Computed values

optB88-vdW run on trigonal GeS2 (space group P3_121), under biaxial strain of -1.5% in the (0001) plane (remark: without LO-TO splitting) finished: top zone-centre optical mode = 375 cm⁻¹
OFR2 run on tetragonal ZnRb2GeTe4 (space group I-42m) finished: mean atomic volume = 33.0 A^3/atom
r2SCAN run on cubic In4AsP3 (space group Pm-3m), +2% uniaxial deformation along [110] finished: calculated density = 6.058 g/cc, mean nearest-neighbor separation = 2.766 angstrom, minimum first-shell coordination distance d_min of In = 2.766 angstrom, maximum distance from In to its first-shell neighbors = 2.788 angstrom, strain averaged over the two transverse directions = -0.589 %
HSE12 run on tetragonal AlSc2Y3N6 (space group P4/mmm) finished: mean atomic volume = 12.6 A^3/atom
PBEsol run on rhombohedral CdSiN2 (space group R-3m) finished: D(E) averaged from about 0.2 eV below to about 0.2 eV above EF = 0.203 states/eV per atom, average Fermi velocity = 2.523 10⁵ m/s
SevenNet-0 (machine-learned potential) run on HgAlSeI (space group P3m1) (remark: doubtful: it relaxed to a cell whose proportions differ from the given one's by over 8%) finished: E_f = -0.61 eV per atom
PBEsol run on tetragonal Ag4IClBr2 (space group I-4) finished: elastic-constant Debye temperature TD = 97.07 K
r2SCAN run on rhombohedral InGeSb2 (space group R-3m) finished: softest optical mode frequency at q = 0 (negative if unstable) = 82.90 cm⁻¹
r2SCAN run on cubic PdMoTa2 (space group Fm-3m) finished: E_f = -0.12 eV per atom
r2SCAN run on trigonal TiHf2Se3Te3 (space group P3m1), at a pressure of 1.5 GPa finished: D(E) averaged from about 0.2 eV below to about 0.2 eV above EF = 0.230 states/eV per atom
HSE06 run on monoclinic PbIn4Ge3Te4 (space group Cm) (remark: doubtful: it includes the strain energy of another functional's geometry) finished: mixing energy relative to InGeTe and InPbTe in the R-3m structure = -2.668 meV atom⁻¹
PBEsol run on tetragonal Fe2Sr2OSe2F2 (space group I4/mmm), at a pressure of 12 GPa finished: softest optical mode frequency at q = 0 (negative if unstable) = 108.8 cm⁻¹
HSE06 run on rhombohedral KCsBr2 (space group R-3m), at a pressure of 3 GPa finished: calculated smallest valence-to-conduction band gap at the same k-point = 5.839 eV
QSGW run on monoclinic MgSiO3 (space group P2_1/m) finished: calculated smallest valence-to-conduction band gap at the same k-point = 9.530 eV; vs expt.: MgSiO3 (enstatite, Pbca): band gap 8.8 eV (300 K, normal-incidence specular reflectance)
r2SCAN run on tetragonal CrBa2O4 (space group I4/mmm) (remark: without LO-TO splitting) finished: top zone-centre optical mode = 481 cm⁻¹
PBEsol run on tetragonal HgK2SiS4 (space group I-42m) finished: directionally averaged hole effective mass (harmonic mean) = 1.493 m_0
GFN1-xTB (tight binding) run on rhombohedral Al2In3P4N (space group R3m) finished: bulk modulus B = 66 GPa
BEEF-vdW run on orthorhombic Cu3Si (space group Cmmm) finished: D(E) averaged from about 0.2 eV below to about 0.2 eV above EF = 0.274 states/eV per atom, average Fermi velocity = 9.307 10⁵ m/s
OFR2 run on cubic ScN finished: mean atomic volume = 11.3 A^3/atom; vs expt.: volume 10.94 Å³/atom (diffraction)
mBEEF run on YAlO3 (space group Pnma), -1.6% biaxial strain in the (001) plane finished: mean atomic volume = 10.0 A^3/atom; vs expt.: unstrained YAlO3 (P63/mmc): volume 12.34 Å³/atom (diffraction)
PET-OMat-S (machine-learned potential) run on orthorhombic AlCoRu (space group Cmcm), under biaxial strain of +0.8% in the (001) plane finished: mean atomic volume = 13.2 A^3/atom
r2SCAN+D3(BJ) run on orthorhombic HgO finished: softest optical mode frequency at q = 0 (negative if unstable) = 37.32 cm⁻¹
r2SCAN run on orthorhombic NiPtGeSi (space group Pmm2) finished: maximum distance from Pt to its first-shell neighbors = 2.865 angstrom
r2SCAN run on CsPbBr3 (space group Cmcm), +3.6% biaxial strain in the (010) plane finished: calculated energy gap = 2.91 eV